Simulation summary

Q: What does PBE give for CuCo2 in C2/m?
A: The net magnetic moment is 1.05 μB per atom.

Task: estimate the LDA result for NiPt in P-6m2 (+1.2% uniaxial strain along [0001]).
Answer: net magnetic moment 0.51 μB per atom
Experiment gives unstrained NiPt (disordered, Fm-3m) a saturation moment per atom of 0.25 μB (disordered, vibrating sample magnetometer).

Task: estimate the PBEsol result for Nb2WVO8 in No. 35 (-4.5% biaxial strain in the (001) plane, other dimensions held).
Answer: net magnetic moment 0.17 μB per atom

Q: What does PBE give for Nb5CrRu10B4 in No. 83?
A: The net magnetic moment is 0.07 μB per atom.

Q: What does r²SCAN give for Ca2FeMoAs4 in No. 115 (at 6 GPa)?
A: The net magnetic moment is 0.31 μB per atom.

Task: estimate the WC result for PdFe in R-3m.
Answer: net magnetic moment 1.57 μB per atom
In experiments on Fe0.5Pd0.5 (alloy, Fm-3m), the saturation moment per atom is 1.604 μB.

Q: What does PBEsol give for Bi2RuAlO6 in No. 12?
A: The net magnetic moment is 0.07 μB per atom.

Q: What does HSE06 give for VO2(B) in No. 12 (+2% biaxial strain in the (100) plane)?
A: The net magnetic moment is 0.33 μB per atom.

Task: estimate the r²SCAN result for trirutile Ta2VO6.
Answer: net magnetic moment 0.00 μB per atom

Q: What does PBE give for TiGaO3 in No. 161?
A: The net magnetic moment is 0.20 μB per atom.

Q: What does PBEsol give for Fe7Co5Ni2 in No. 10 (+1% uniaxial strain along [001])?
A: The net magnetic moment is 2.06 μB per atom.

Q: What does vdW-DF-cx give for IrCo3 in No. 166?
A: The net magnetic moment is 1.21 μB per atom.

Q: What does PBE give for zircon-type GdVO4?
A: The net magnetic moment is 1.17 μB per atom.

Task: estimate the PW91 result for FeCoPtNi in No. 47.
Answer: net magnetic moment 1.41 μB per atom
When Fe0.25Co0.25Ni0.25Pt0.25 (alloy, Fm-3m) is measured, the saturation moment per atom is 1.456 μB (50 K, isothermal magnetization curve).

Q: What does PBEsol give for ScVHg in No. 107 (remark: not the ground state)?
A: The net magnetic moment is 0.22 μB per atom.

Q: What does r²SCAN give for rock-salt GdS (+3% biaxial strain in the (11-20) plane)?
A: The net magnetic moment is 0.00 μB per atom.

Q: What does r²SCAN give for Tl3Cr2SbO6 in C2/m?
A: The net magnetic moment is 0.00 μB per atom.

Q: What does r²SCAN give for Li3VRuO5 in No. 2?
A: The net magnetic moment is 0.10 μB per atom.

Q: What does PBEsol give for Fe7CoPdNi5 in No. 99?
A: The net magnetic moment is 1.65 μB per atom.

Q: What does r²SCAN give for TiVO4 in No. 119 (on the lattice of TiNbO4)?
A: The net magnetic moment is 0.17 μB per atom.

Task: estimate the HSEsol result for VSnTe4 in No. 10.
Answer: net magnetic moment 0.00 μB per atom

Task: estimate the HSE06 result for a freestanding sheet of GeCrTe3 (+2.4% biaxial strain in its plane).
Answer: net magnetic moment 0.60 μB per atom

Q: What does PBE+U give for RbNiNb2O7 in Pmc21?
A: The net magnetic moment is 0.27 μB per atom.

Q: What does revTPSS give for PtNi6Al in No. 123?
A: The net magnetic moment is 0.29 μB per atom.

Q: What does PBEsol give for Fe2Co4GePb in No. 123?
A: The net magnetic moment is 1.21 μB per atom.

Q: What does PBE give for Nb4Ni3Zn5 in No. 194?
A: The net magnetic moment is 0.00 μB per atom.

Task: estimate the PBEsol result for RuNbO4 in No. 65.
Answer: net magnetic moment 0.06 μB per atom

Q: What does LDA+U give for NaMnAs in No. 129?
A: The net magnetic moment is 0.00 μB per atom.

Q: What does PBEsol give for PtCo3SnS2 in R-3m (-1.6% uniaxial strain along [0001])?
A: The net magnetic moment is 0.38 μB per atom.

Task: estimate the r²SCAN result for FeV2P2O10 in No. 14.
Answer: net magnetic moment 0.40 μB per atom

Q: What does r²SCAN give for KLaCrO3 in No. 5?
A: The net magnetic moment is 0.00 μB per atom.

Task: estimate the r²SCAN result for MnAgAl2 in P4/mmm.
Answer: net magnetic moment 0.67 μB per atom